First-principles data

We ran r2SCAN on Y3Ru6Sn5 (space group Immm) and found that its theoretical band gap is 0.00 eV.
We ran r2SCAN+rVV10 on orthorhombic KCl3 (space group Pbca, orthorhombic) and found that its formation energy is -1.27 eV atom⁻¹.
We ran a calculation of masses (PBEsol's bands fitted to HSE06's, with spin-orbit coupling) on trigonal MgAlTe2Br (space group P3m1, trigonal) and found that its assured electron DOS mass mde calculated with the HSE06 hybrid functional is 1.87 mₑ.
When tetragonal SnF2 (space group P4/nmm, tetragonal) is calculated with r2SCAN+rVV10, the magnetic moment per atom is 0.00 μB per atom.
When AlB2P3O12 (space group C2) is calculated with r2SCAN, the εs is 4.5.
When rock-salt ZrB is calculated with PBEsol, Reuss's bound at 300 K, the Reuss-averaged bulk modulus at 300 K (PBEsol) is 165 GPa.
We ran r2SCAN on rhombohedral PdP2 (space group R-3, rhombohedral) and found that its magnetic moment per atom is 0.00 μB per atom.
When orthorhombic PtSnSe (space group Pca21, orthorhombic) is calculated with Boltzmann equation in r2SCAN, the average κL at 300 K (BTE, r2SCAN) is 9.77 W/m·K.
When rhombohedral GeAs2Te4 (space group R-3m, rhombohedral) is calculated with optB86b-vdW, the formation energy is -0.03 eV atom⁻¹.
When NaScAs2O7 (space group C2) is calculated with G0W0@r2SCAN (with r2SCAN's spin-orbit coupling added), the theoretical Eg^dir (G0W0+SOC) is 7.03 eV and the smallest vertical gap minus band gap by single-shot GW including spin-orbit effects is 0.04 eV.
We ran the Bethe-Salpeter equation (on r2SCAN's bands) on orthorhombic ZnC2PH6Cl (space group Cmc21, orthorhombic) and found that its lowest singlet exciton binding energy from the Bethe–Salpeter equation is 1.017 eV, its E(first bright exciton) − E(S1) is 0.000 meV, its E(first non-dark singlet) − E(S1) is 0.000 meV, its total oscillator strength of the lowest bright exciton is 2.69 per nm³, its f_osc (first bright exciton, optimal polarization) is 8.1 per nm³ and its exciton singlet–triplet splitting is 206.3 meV.
When Cs2PdH4 (space group I4/mmm) is calculated with r2SCAN, the ρ_calc is 3.60 g/cm^3, the ΔE vs. competing phases is -29 meV per atom and the atomization energy per atom is 2.46 eV atom⁻¹.
When Ni6Be2H3 (space group P4/mmm) is calculated with r2SCAN, the phonon-limited resistivity at 300 K along the most conductive direction (r2SCAN) is 6.88 uOhm cm, the r2SCAN electrical resistivity anisotropy ratio (max/min) is 1.43, the electron-phonon resistivity at 77 K in the Ziman approximation is 0.66 uOhm cm, the r2SCAN phonon-limited TCR at 300 K is 0.501 % per K, the electron transport lifetime τtr at 300 K (Drude model, r2SCAN) is 26.9 fs and the Drude plasma frequency calculated with r2SCAN is 4.87 eV.
When tetragonal Sr2AsCl (space group I41/amd, tetragonal) is calculated with r2SCAN, the formation energy is -1.99 eV atom⁻¹.
We ran r2SCAN+D4 on ZrAsBr (space group Pmmn) and found that its atomic volume is 27.2 Å^3/atom.
When triclinic HgTe2O5 (space group P-1, triclinic) is calculated with r2SCAN+rVV10, the formation energy is -0.92 eV atom⁻¹.
We ran r2SCAN on Sr2UO5 (space group P21/c) and found that its atomic volume is 16.3 Å^3/atom.
We ran r2SCAN on cubic Na4Al3Si3O12Cl (space group P-43n, cubic) and found that its ρ_calc is 2.31 g/cm^3, its ΔE vs. competing phases is -20 meV per atom and its atomization energy per atom is 5.72 eV atom⁻¹. As measured, it has a density of 2.3 g/cm³ (sodalite).
We ran r2SCAN+rVV10 on tetragonal PbCl2 (space group P4/nmm, tetragonal) (non-spin-polarized) and found that its atomic volume is 25.8 Å^3/atom. In experiments on PbCl2 (Pnma), the volume is 25.91 Å³/atom (diffraction).
We ran PBEsol on cubic AgMoO3 (space group Pm-3m, cubic) and found that its atomic volume is 11.6 Å^3/atom.
When tetragonal ThNCl (space group P4/nmm, tetragonal) is calculated with r2SCAN (remark: without LO-TO splitting), the top zone-centre optical mode is 571 cm⁻¹.
We ran PET-OMAD, harmonic, on a structure that the potential relaxed and DFT didn't on hexagonal Ba3SnO (space group P63/m, hexagonal) (element: Ba) and found that its frequency of the softest zone-centre optic mode with a machine-learning interatomic potential (negative when imaginary) is 36 cm⁻¹, its ML-potential frequency of the top Gamma-point phonon excluding the LO shift is 337 cm⁻¹, its lowest cell-doubling zone-boundary phonon frequency (MLIP, imaginary modes shown as negative) is 18 cm⁻¹, its MLIP minimum phonon frequency ω_min (negative if imaginary, otherwise 0) is 0 cm⁻¹, its MLIP maximum phonon frequency is 340 cm⁻¹ and its average phonon frequency from a machine-learning interatomic potential is 106 cm⁻¹.
We ran r2SCAN+rVV10 on Bi2SnSe4 (space group C2/m) and found that its formation energy is -0.43 eV atom⁻¹.
We ran r2SCAN on Ba2Pb2Al2O7 (space group P-3m1) and found that its ion-clamped dielectric constant (r²SCAN) is 4.00.
When orthorhombic Lu2HfSe4 (space group Cmmm, orthorhombic) is calculated with r2SCAN+rVV10, the formation energy is -1.80 eV atom⁻¹.
When CsTi2Cu2As3 (space group P-4m2) is calculated with r2SCAN, from the Fermi surface, the average plasma frequency is 1.99 eV.
When orthorhombic VAlB4 (space group Immm, orthorhombic) is calculated with r2SCAN, the magnetic moment per atom is 0.00 μB per atom.
We ran r2SCAN on YCuOS (space group P4/nmm) and found that its ε_inf is 6.47.
We ran r2SCAN on hexagonal KRhO2 (space group P63/mmc, hexagonal) and found that its bulk modulus K is 132 GPa.
When orthorhombic Sm3TaO7 (space group Ama2, orthorhombic) is calculated with r2SCAN, of the electrons alone, at long wavelengths, the index of refraction is 2.083 and the Δn is 0.034.
We ran r2SCAN+rVV10, averaged at 300 K on monoclinic LuI2Br (space group C2, monoclinic) and found that its average effective mass of holes is 1.30 mₑ.
We ran r2SCAN on rhombohedral LiFe3NiP12 (space group R-3, rhombohedral) and found that its magnetic moment per atom is 0.00 μB per atom.